| Compound | Space group | Case | Method | Remark | Result | experiment |
|---|---|---|---|---|---|---|
| AlB2-type zirconium diboride | - | - | GGA-PBEsol | - | ρ 6.191 g/cm3; nearest-neighbor distance averaged over all atoms 2.058 Å; a 3.156 Å; c lattice constant 3.510 Å; average nearest-neighbor distance at the 12-coordinate Zr site 2.530 Å | density = 6.09 g/cm³ (hexagonal, from X-rays), a = 3.18, c = 3.54 Å (C32) |
| tetragonal barium titanate | - | at 4 GPa | GGA-PBE | - | a 3.982 Å; c lattice constant 4.079 Å; ρ 5.987 g/cm3; nearest-neighbor distance averaged over all atoms 2.097 Å | BaTiO3 (P4mm) at ambient pressure: density = 6.1 g/cm³; BaTiO3 (tetragonal, P4mm) at ambient pressure: a = 3.994, c = 4.038 Å (phase stable 263-397 K) |
| Y₃Sc₃GaN₇ | R3m | - | GGA-PBE | doubtful: the gap is so narrow that the bands may be inverted | electron effective mass 0.28 m_e | - |
| bismuth vanadate (BiVO₄) | P4/nbm | uniaxially strained by +1.6% along [100] | GGA-PBEsol | - | c lattice constant 4.772 Å; ρ 7.147 g/cm3; nearest-neighbor distance averaged over all atoms 1.848 Å; minimum first-shell distance around Bi 2.431 Å; distance from Bi to its farthest first-shell neighbor 2.470 Å; average Poisson strain -0.503 % | unstrained BiVO4 (pucherite, Pbcn): density = 6.57 g/cm³ (calculated from X-ray cell) |
| BiAlO₃ | R3m | at 2.5 GPa | r²SCAN | - | calculated minimum vertical band gap 3.323 eV | - |
| barium chloride (BaCl₂) | Pnma | -3.6% isotropic strain within the (001) plane | PET-OMAD-S+D3(BJ) (machine-learned potential) | - | volume 26 A^3/atom | unstrained BaCl2 (Pnma): volume = 29.24 Å³/atom (diffraction) |
| BiRuO3 | P4mm | at 20 GPa | rev-vdW-DF2 | - | volume 12 A^3/atom | - |
| HfSiGeO6 | P2 | - | MACE-MPA-0 (machine-learned potential) | - | volume 18 A^3/atom | - |
| SrHfSb₂Te₂ | P4mm | -0.75% isotropic strain within the (100) plane | r²SCAN0 | - | calculated band gap E_g 0.0 eV | - |
| Fe₂Co₅ | I4/mmm | -1.5% (001) biaxial strain, out-of-plane dimension fixed | LDA | doubtful | magnetization M 0.3 μB/atom | - |
| K2NiO2 | I4/mmm | - | r²SCAN | - | maximum local spin moment 1.291 Bohr magnetons | - |
| NiBi2 | C2/m | -1.6% biaxial strain in the (001) plane | GGA-PBE | - | DOS near E_F (about ±0.2 eV) 0.474 states/eV per atom; strain-induced change in total energy 3.316 meV per atom; direction-averaged in-plane stress σ_ip (positive for tension) -1.334 GPa | - |